DFT results

According to PBEsol, chromium(III) nitride (I4/mmm, no. 139) (+2% uniaxial strain along [001]) has a net moment of 0.00 μB per atom. According to LDA, CrNbS₄ (Cmmm, no. 65) (-2.25% biaxial strain in the (001) plane, other dimensions held) has a net moment of 0.35 μB per atom. According to mBJ, Bi₂FeAlO₆ (R3, no. 146) (+2% biaxial strain in the (0001) plane) (remark: not the ground state) has a net moment of 0.50 μB per atom. According to PBEsol, TiFeO3 (R3c) (on the lattice of ScFeO3) (remark: doubtful) has a net moment of 0.80 μB per atom. At the r2SCAN level, CdMn₃Te₄ (P3̄m1, no. 164) shows a net moment of 0.62 μB per atom. According to PBE, LaNi3Pb2 (P6/mmm) (on the lattice of LaRu3Pb2) (remark: doubtful) has a net moment of 0.00 μB per atom. According to r2SCAN, VCr₂O₆ (P4₂/mnm, no. 136) has a net moment of 0.56 μB per atom. According to PBE, Cr₄AlN₃ (P6₃/mmc, no. 194) has a net moment of 0.81 μB per atom. According to PBEsol, FeCoNi₆ (P4/mmm, no. 123) has a net moment of 1.05 μB per atom. According to LDA, Fe2Co2Pt (I4mm) has a net moment of 1.69 μB per atom. According to HSE06, ordered MnSe₀.₅Te₀.₅ (P3m1, no. 156) (on the lattice of Zn2SeTe) has a net moment of 2.50 μB per atom. According to PBE, SrFe₂Al₉ (P6/mmm, no. 191) has a net moment of 0.00 μB per atom. At the vdW-DF-cx level, MnPtTe2 (Pmma) (+2% uniaxial strain along [100]) shows a net moment of 0.83 μB per atom. At the PBE level, CoPtCu (P3m1, no. 156) (+1.5% biaxial strain in the (0001) plane) shows a net moment of 0.66 μB per atom. At the PBE level, Mn₂NiAuPb₂ (R3m, no. 160) shows a net moment of 1.32 μB per atom. According to WC, MnCoPdNi (Pmm2, no. 25) has a net moment of 1.57 μB per atom. According to WC, MoVS₃Se (P3m1, no. 156) has a net moment of 0.09 μB per atom. According to WC, W2CoGa (Fm-3m) (on the lattice of Fe2CoGa) has a net moment of 0.27 μB per atom. According to r2SCAN, Ru₃HgC (Pm3̄m, no. 221) (remark: doubtful) has a net moment of 0.44 μB per atom. According to PW91, Y166 (P6/mmm, no. 191) (+2.4% uniaxial strain along [0001], other dimensions held) has a net moment of 1.04 μB per atom. According to PBEsol, HfCrN (Cmmm, no. 65) (+3.38% shear strain between [100] and [001]) has a net moment of 0.25 μB per atom. At the PBEsol level, CoRu (R3̄m, no. 166) (remark: not the ground state; doubtful) shows a net moment of 0.28 μB per atom. At the PBE+U level, CuCrSiO₄ (Pnma, no. 62) shows a net moment of 0.43 μB per atom. As measured, VBO3 (R-3c) has a saturation moment per atom of 0.362 μB (single crystal, static magnetisation). According to revPBE, calcite-type VBO3 (R-3c) has a net moment of 0.40 μB per atom.